Computed values

formula	space group	functional	volume per atom [Å³/atom]	lab value
tetragonal Co4Be3B	P4/mmm, #123	GGA-PBEsol	8	-
NiRhBe2	Fm-3m	r²SCAN	10	-
Cu2BeSiS4	I-42m	r²SCAN	17	-
tetragonal PtS	P4_2/mmc, #131	r²SCAN	19	volume 18.36 Å³/atom (diffraction)
Mg2In3CrS8	R-3m	r²SCAN	22	-
rhombohedral K3SbSe4	R3c, #161	r2SCAN+rVV10	31	volume 31.74 Å³/atom (diffraction)
LaHf3N4	P63/mmc	r²SCAN	13	-
AsHS2	Pna21	r²SCAN	21	-